Na2SiO3 (Cmc21): theory against experiment

Volume
- calculated, revTPSS: 13.1 Å³/atom
- calculated, RPBE: 13.89 Å³/atom
- calculated, DFT (PBEsol): 12.91 Å³/atom
- calculated, HSE06 hybrid DFT: 12.87 Å³/atom
- calculated, r2SCAN meta-GGA: 12.74 Å³/atom
- calculated, PBE+D3: 12.81 Å³/atom
- calculated, r²SCANh: 12.65 Å³/atom
- calculated, WC: 12.94 Å³/atom
- calculated, DFT (PBE): 13.29 Å³/atom
- calculated, the RPA on the volume (on PBEsol's orbitals): 12.86 Å³/atom
- calculated, rVV10: 13.02 Å³/atom
- calculated, MACE-MPA-0 (a learned potential that was trained on PBE), at its own relaxed structure and not DFT's: 13.36 Å³/atom
- calculated, PBE0: 12.86 Å³/atom
- calculated, vdW-DF-cx: 13.11 Å³/atom
- experiment: 12.58 Å³/atom (diffraction)

Formation energy
- calculated, BEEF-vdW: -2.386 eV/atom
- calculated, AM05: -2.345 eV/atom
- calculated, PBE0: -2.44 eV/atom
- calculated, HSE06 hybrid DFT: -2.431 eV/atom
- calculated, vdW-DF2: -2.577 eV/atom
- calculated, r2SCAN meta-GGA: -2.562 eV/atom
- calculated, optB86b-vdW: -2.467 eV/atom
- calculated, vdW-DF-cx: -2.412 eV/atom
- calculated, DFT (PBEsol): -2.396 eV/atom
- calculated, r²SCAN+D3: -2.597 eV/atom
- calculated, revTPSS: -2.373 eV/atom
- calculated, DFT (PBE): -2.34 eV/atom
- calculated, RPBE: -2.219 eV/atom
- calculated, DFT-LDA: -2.65 eV/atom
- experiment: -1554.9 kJ/mol, or -2.6859 eV/atom (formation enthalpy, 298 K)
- experiment: -1518 kJ/mol, or -2.622 eV/atom (formation enthalpy, orthorhombic, 298 K)

Density
- calculated, r²SCAN0: 2.7 g/cm³
- calculated, DFT-LDA: 2.745 g/cm³
- calculated, SCAN: 2.69 g/cm³
- calculated, HSE06+D3: 2.74 g/cm³
- calculated, r²SCANh: 2.67 g/cm³
- calculated, HSEsol: 2.69 g/cm³
- calculated, DFT (PBE): 2.54 g/cm³
- calculated, HSE06 hybrid DFT: 2.62 g/cm³
- calculated, PBE0: 2.63 g/cm³
- calculated, r2SCAN meta-GGA: 2.65 g/cm³
- calculated, DFT (PBEsol): 2.616 g/cm³
- calculated, r²SCAN+rVV10: 2.68 g/cm³
- experiment: 2.614 g/cm³
- experiment: 2.61 g/cm³ (orthorhombic, 293 K)